crystal, symmetry, case, expt., method, remark, cell volume per atom [A^3/atom]
InGa₃Al₂P₆, Cm, -, -, PBEsol, -, 21.1
K₂RuO₂Cl₄, I4/mmm, -, -, AM05, -, 24.4
W₂SO₅, P4mm, +1% biaxial strain in the (110) plane, -, MACE-MPA-0 (machine-learned potential), doubtful: it relaxed to a cell whose proportions differ from the given one's by over 8%, 23.1
KAgZrF6, P312, at 20 GPa, -, PBEsol, -, 12.5
Cu₂Sn, Fm3̄m, -, -, HSE06, -, 18.5
Sn₃Se₄Te₂, P3m1, -, -, optB88-vdW, -, 28.8
In2TeS4, C2/m, -, -, rev-vdW-DF2, -, 26.1
MoSi, P4/nmm, -, -, r2SCAN, -, 13.9
pirquitasite (silver zinc tin sulfide), I4̄, -, -, PET-OMAD-S (machine-learned potential), -, 22.3
ScAlO₂Cl₂, Pmm2, -, -, HSE06+D3, -, 17.0
SrSn₂As₂, C2/m, -, SrSn2As2 (R3m): volume 27.27 Å³/atom (diffraction), r2SCAN, -, 28.0
Cd₃Hg₂S₄Se, R3m, -, -, HSE06, -, 26.4
RbGaBr₂Cl, P1̄, -, -, PBEsol, -, 34.6
MgSc2Ti, P4/mmm, -, -, LDA, -, 20.4
tetragonal PbTiO3, P4mm, -0.75% uniaxial strain along [110], "unstrained PbTiO3 (P4mm): volume 12.67 Å³/atom (158 K, diffraction)", PBEsol, -, 12.8
Zn₃SiGe₂P₆, C2, -, -, B3LYP, -, 20.5